We ran r2SCAN+SOC on ZnSc4P4S in R3m and found that its hole mass (harmonic mean over directions) is 2.429 m_e. When monoclinic Zn2Cu4SiGeS8 in Pm is calculated with r2SCAN+rVV10, the hole mass (harmonic mean over directions) is 0.647 m_e. When orthorhombic ZnCdSeTe in I212121 (P = 8 GPa) is calculated with HSE06 (remark: without LO-TO splitting), the top optical phonon is 248 cm⁻¹. When monoclinic Ti2VSe4Te2 in C2/m is calculated with r2SCAN+rVV10 (remark: without LO-TO splitting), the top optical phonon is 292 cm⁻¹. We ran MACE-MPA-0 (machine-learned potential) on Mn2FeIn in P4/mmm (remark: doubtful: it relaxed to a cell whose proportions differ from the given one's by over 8%) and found that its lowest optical phonon at the zone centre (negative if imaginary) is 112.5 cm⁻¹. When tetragonal SnIn2MgAs4 in I-42m (P = 1 GPa) is calculated with r2SCAN, the lowest optical phonon at the zone centre (negative if imaginary) is 58.66 cm⁻¹. We ran PET-OMat-S (machine-learned potential) on Mg2PtZn3 in R-3m and found that its energy of formation is -0.43 eV per atom. When KRhSSe in R3m is calculated with r2SCAN, the volume is 21.6 Å³ per atom. When monoclinic VNbB8 in C2/m is calculated with AM05, the density of states within about 0.4 eV of the Fermi level is 0.310 states/eV per atom. We ran BLYP+SOC on tetragonal Ru2MoW3 in P4/mmm (in the Nb3MoRu2 lattice) and found that its density of states within about 0.2 eV of the Fermi level is 1.433 states/eV per atom. When monoclinic WMoS2Se2 in Cm is calculated with rVV10, the theoretical band gap is 0.85 eV. In the lab, WMoS2Se2 (alloy, P63/mmc) shows an optical gap of 1.74 eV (nanostructure, UV-Vis absorbance). When MnBeGeSiAs4 in I-4 is calculated with PBEsol, the net moment is 0.60 μB per atom. We ran r2SCAN on L12 TaCo3 in Pm-3m and found that its lowest optical phonon at the zone centre (negative if imaginary) is 176.9 cm⁻¹. We ran LAK on tetragonal AuTaHf in P4/nmm and found that its energy of formation is -0.31 eV per atom. We ran HSE06 on In2MnMgF6 in Fm-3m and found that its lowest optical phonon at the zone centre (negative if imaginary) is 28.75 cm⁻¹. We ran mBEEF on CuPt-ordered GaAlAs2 in R3m and found that its volume is 22.9 Å³ per atom. When Sr2Se3S3 in P1 is calculated with r2SCAN, the mean distance from S to its nearest neighbour is 2.229 Å. When rhombohedral HfAl2N2 in R-3m is calculated with rVV10, the bulk modulus is 172 GPa. We ran PET-OMAD-S (machine-learned potential) on half-Heusler NiTiGe in F-43m and found that its shear modulus (Hill average) is 82.63 GPa, its Young's modulus (Hill average) is 209.2 GPa, its elastic constant C11 is 249.9 GPa, its elastic constant C12 is 98.47 GPa, its elastic constant C44 is 87.61 GPa and its Poisson's ratio (Hill average) is 0.266. When cubic Cr4ZrHf in F-43m is calculated with AM05, the density of states within about 0.4 eV of the Fermi level is 0.781 states/eV per atom. When cubic RuMoTi2 in Fm-3m is calculated with WC, the lowest optical phonon at the zone centre (negative if imaginary) is 178.2 cm⁻¹. When ScTiCo4Al2 in P4/mmm is calculated with r2SCAN+rVV10, the net moment is 0.13 μB per atom. When cubic Ta2NaKO6 in Fm-3m is calculated with LDA, the theoretical band gap is 2.15 eV. We ran MS2 on hexagonal AgScO2 in P63/mmc and found that its volume is 13.8 Å³ per atom.